## FeNbF₆ [#225]
WC results
net magnetization: 0.38 μB/atom

## Al₃Ti₃In₂ [#38], fixed Mg₃Ti₃In₂ cell
BEEF-vdW results
net magnetization: 0.06 μB/atom

## L21 GdPd₂In, biaxially strained by -1% in the (001) plane
PBEsol+U+SOC results
net magnetization: 1.80 μB/atom

## inverse Heusler Mn₂NiGa [#216]
PBEsol results
remark: doubtful
net magnetization: 0.34 μB/atom

## Ni3Cu2Pt [C2/m]
PBEsol results
net magnetization: 0.25 μB/atom

## Co₂FeGa [#123], fixed Co₂FeAl cell
r²SCAN+rVV10 results
net magnetization: 1.27 μB/atom
measured: unstrained Co2FeGa (Fm-3m): saturation moment per atom = 1.3 μB (low temperature compared to Tc, SQUID magnetometry)

## NdRh₂Pt₃ [#65]
HSE06 results
net magnetization: 0.49 μB/atom

## CsCl-type cobalt monosilicide, biaxially strained by -2.25% in the (001) plane
HSE06 results
net magnetization: 0.48 μB/atom

## L21 MnCo₂Al, biaxially strained by +2.4% in the (111) plane
r2SCAN results
net magnetization: 1.06 μB/atom
measured: unstrained MnCo2Al (Fm-3m): saturation moment per atom = 1.01 μB (bulk)

## Sc₃CoIn₂ [#123]
HSE06 results
net magnetization: 0.11 μB/atom

## LaPdMnGe₂ [#119], under 20 GPa
WC results
net magnetization: 0.61 μB/atom

## Cr₂Ni₃AuPd₂ [#69]
BEEF-vdW results
net magnetization: 0.70 μB/atom

## BaCrNiAs₂ [#119], biaxially strained by +2.4% in the (100) plane
r2SCAN results
remark: doubtful
net magnetization: 0.40 μB/atom

## NiGaO₃ [#194], biaxially strained by +1% in the (112̄0) plane
HSEsol results
net magnetization: 0.20 μB/atom

## χ-WCo₃, -2% axial strain in the [0001] direction
r²SCAN+rVV10 results
net magnetization: 0.31 μB/atom

## Ba₂CuNiO₄ [#12], biaxially strained by -3% in the (001) plane
TASK results
net magnetization: 0.12 μB/atom

## Mn2GeS4 [I-42m], on the lattice of Mn2GeSe4
r2SCAN results
remark: doubtful: it relaxed to a cell whose proportions differ from the given one's by over 8%
net magnetization: 0.00 μB/atom

## CrPd₂Ni₃P₃ [#38]
HSE06 results
net magnetization: 0.25 μB/atom

## BaFeSO [P21/m]
PBEsol+SOC results
net magnetization: 0.00 μB/atom

## Lu₃CoNi₂ [#123]
r2SCAN results
net magnetization: 0.16 μB/atom

## CuGeF₆ [#2], biaxially strained by -1.5% in the (001) plane
r2SCAN results
net magnetization: 0.12 μB/atom

## Sc₃Co₂PdAg₃Zn₃ [#44]
r2SCAN results
net magnetization: 0.20 μB/atom

## MgV₂Te₄ [#12]
PBEsol results
net magnetization: 0.57 μB/atom

## Mn₇Al₂ [#164]
HSE03 results
net magnetization: 3.22 μB/atom

## vanadium(IV) oxide(R)
optB86b-vdW+U results
net magnetization: 0.33 μB/atom

## MnSnF6 [Fm-3m]
HSE06 results
remark: not the ground state
net magnetization: 0.62 μB/atom

## Ta₂WCo [#225], fixed Ta₂WRu cell
AM05 results
net magnetization: 0.25 μB/atom

## GdSnO [#12]
r2SCAN results
net magnetization: 0.00 μB/atom

## PtNi [#166], biaxially strained by -0.5% in the (112̄0) plane
LDA results
net magnetization: 0.45 μB/atom
measured: unstrained Ni0.5Pt0.5 (alloy, Fm-3m): saturation moment per atom = 0.22 μB (average moment per atom)

## Ca₂HfVSb₄ [#10]
r2SCAN results
net magnetization: 0.22 μB/atom

## K₂ScRuO₆ [#38], fixed K₂TiRuO₆ cell
PBEsol results
net magnetization: 0.05 μB/atom

## AgFeI₄ [#82]
r2SCAN results
remark: not the ground state
net magnetization: 0.83 μB/atom